| crystal | symmetry | case | measured | theory | remark | result |
|---|---|---|---|---|---|---|
| Hf₂ZrTiN₄ | I4/mmm | substitutional Se impurity at the N site (next to 2 Hf, 2 Ti and 2 Zr), 1 in 16 | - | DFT (PBEsol) | - | density of states within about 0.4 eV of the Fermi level 0.368 states/eV per atom |
| Si4N4SO | Cm | neutral N vacancy (site 2 of 2), 30-atom cell | - | DFT (PBE) | - | largest spin moment on one atom 0.165 μB |
| SnSi2 | I-4m2 | (100) surface, 8.2 Å film, hydrogen-capped | - | DFT (PBEsol) | - | ionization potential 4.47 eV |
| Hf₈C₅ | R3̄m | substitutional Ta impurity at the Hf site (3-fold site), 12.5% Ta | - | r2SCAN meta-GGA | doubtful: the average over energy may be far from the value at the Fermi level itself, and can even change the other way | density of states within about 0.4 eV of the Fermi level 0.305 states/eV per atom |
| InGaZnO4 | R3m | neutral O vacancy (next to 3 Ga), 28-atom cell, from the pure elements | - | MACE-MPA-0 (machine-learned potential) | - | defect formation energy 4.59 eV |
| HfSnO4 | P-4m2 | - | - | r2SCAN meta-GGA | - | calculated widest gap near the Fermi level 2.576 eV; calculated gap between filled and empty levels 2.576 eV |
| Sr2ZnWO6 | P21/c | - | a = 5.632 Å (powder XRD, on the paper's own axes) | DFT (PBEsol) | - | lattice constant a 5.603 Å; lattice constant b 5.601 Å; lattice constant c 9.678 Å; density 6.975 g/cm³; mean distance to the nearest neighbour 2.055 Å; β of the conventional cell 125.3 ° |
| AlIn₃P₄ | P4̄3m | substitutional Si impurity at the Al site, 1 in 4 | - | r2SCAN meta-GGA | - | substitution energy 2.37 eV |
| KNa₅Sb₂ | P3m1 | - | - | DFT-LDA | - | mean electron mass 0.07 electron masses |
| Ba2CaNSb | P4/mmm | - | - | DFT (PBE) | - | calculated band gap 0.00 eV |
| AlGa₃H₁₂ | R3̄m | - | - | DFT (PBE) | - | energy of formation 0.19 eV per atom |
| Ni₂B (101) surface | I4/mcm | 6.4 Å film | - | SevenNet-0 (machine-learned potential) | - | surface energy 1.94 J/m² |
| ZnSiN₂ (112̄0) surface | P3m1 | 6.1 Å film | - | DFT (PBE) | - | calculated band gap 1.32 eV |
| WSeTe | P6₃mc | - | - | DFT (PBE) | - | hole mass (harmonic mean over directions) 0.921 m_e |
| Ge3SSeTe | P3m1 | (11-20) surface, 9.9 Å film | - | WC | - | electron affinity 4.04 eV |
| CoAl (112̄0) surface | R3̄m | 6.8 Å film | - | DFT (PBEsol) | doubtful: it includes the strain energy of another functional's geometry | surface energy 2.11 J/m² |
| CdBr₂ | - | freestanding sheet | - | HSE06 hybrid DFT | - | electron affinity 3.53 eV |
| Fe (001) surface | Fm3̄m | 8.5 Å film | - | DFT (PBEsol) | doubtful | density of states within about 0.2 eV of the Fermi level 2.262 states/eV per atom |
| Li₂CuTeS₃I | Cm | - | - | DFT (PBE) | - | energy of formation -0.58 eV per atom |
| InSe | R3m | freestanding sheet, 2 layers | - | PBE+D3(BJ) | - | ionization potential 5.63 eV |
| SiGe3 | P3m1 | (11-20) surface, 4.0 Å film, hydrogen-capped | - | DFT (PBE) | - | calculated smallest direct gap 2.950 eV |
| WMoSSe₃ | Cm | - | - | r2SCAN+D3(BJ) | - | energy of formation -0.77 eV per atom |
| MgInAlO₄ | Imma | - | - | BLYP | - | calculated widest gap near the Fermi level 2.864 eV; calculated gap between filled and empty levels 2.864 eV |
| CsGaS₂-mC16 (001) surface | - | 5.5 Å film | - | HSE06 hybrid DFT | - | calculated band gap 3.80 eV |